DFT results

DFT (PBEsol) run on hcp Tc in #194 finished: bulk modulus = 330 GPa [experiment: bulk modulus = 278 GPa (hcp, polycrystal, 298 K)]
DFT (PBEsol) run on AlRu2Ta3 in #123 finished: elastic constant C33 = 262.6 GPa, elastic constant C44 = 85.54 GPa, Drude plasma energy (mean over directions) = 3.987 eV, Drude plasma energy (in the basal plane) = 4.620 eV, Drude plasma energy (along c) = 2.234 eV, resistivity times mean free path, ρλ (mean over directions) = 12.70 10⁻¹⁶ Ω m²
DFT (PBEsol) run on AlBNP in #156 (remark: without LO-TO splitting) finished: highest zone-center phonon = 852 cm-1
DFT (PBEsol) run on ScSe in Fm-3m, on the lattice of ScS finished: density of states within about 0.2 eV of the Fermi level = 0.474 states/eV per atom, mean Fermi velocity = 7.853 10⁵ m/s, Drude plasma energy (mean over directions) = 6.818 eV, resistivity times mean free path, ρλ (mean over directions) = 8.712 10⁻¹⁶ Ω m²
DFT (PBEsol) run on hexagonal Li3P, +1.5% biaxial strain parallel to (11-20) finished: lattice constant a = 4.245 Å, lattice constant c = 7.621 Å, density = 1.460 g/cm³, mean distance to the nearest neighbour = 2.480 Å, shortest distance from P to its first shell of neighbours = 2.432 Å, longest distance from P to its first shell of neighbours = 2.787 Å [experiment: unstrained Li3P (Na3As type, P63/mmc): a = 4.264, c = 7.579 Å; unstrained Li3P (hexagonal, P63/mmc): density = 1.43 g/cm³]
GFN1-xTB (tight binding) run on B2NP in #8, under uniaxial strain of -0.75% in the [010] direction finished: energy relative to the unstrained cell = 0.858 meV/atom, uniaxial stress, positive in tension = -3.617 GPa
r2SCAN meta-GGA run on Li in #229, -1.5% biaxial strain parallel to (111) finished: resistivity times mean free path, ρλ (in the basal plane) = 9.485 10⁻¹⁶ Ω m², resistivity times mean free path, ρλ (along c) = 9.606 10⁻¹⁶ Ω m², energy relative to the unstrained cell = 0.669 meV/atom, mean in-plane stress, positive in tension = -0.421 GPa
DFT (PBEsol) run on Pd in #225 finished: elastic constant C44 = 75.96 GPa, Poisson's ratio (Hill average) = 0.380, longitudinal speed of sound in a polycrystal = 4.751 km/s, transverse speed of sound in a polycrystal = 2.090 km/s, elastic Debye temperature = 287.7 K [experiment: C44 = 70.8 GPa (fcc, single crystal), Poisson's ratio = 0.39 (polycrystal, 295 K), longitudinal speed of sound = 4540 m/s (fcc, 293 K), transverse speed of sound = 1.958 km/s (298 K, quasi-isotropic), Debye temperature = 275 K (from elastic constants, elastic constants extrapolated to 0 K)]
AM05 run on ScPt in R-3m finished: density of states within about 0.4 eV of the Fermi level = 0.639 states/eV per atom
DFT (PBE) run on ScYN2 in R3m finished: formation energy = -1.50 eV/atom
PET-OMat-S (machine-learned potential) run on AlMo3 in #71 finished: formation energy = -0.10 eV/atom
r2SCAN meta-GGA run on B2CLi2Y in #139 finished: bulk modulus = 80 GPa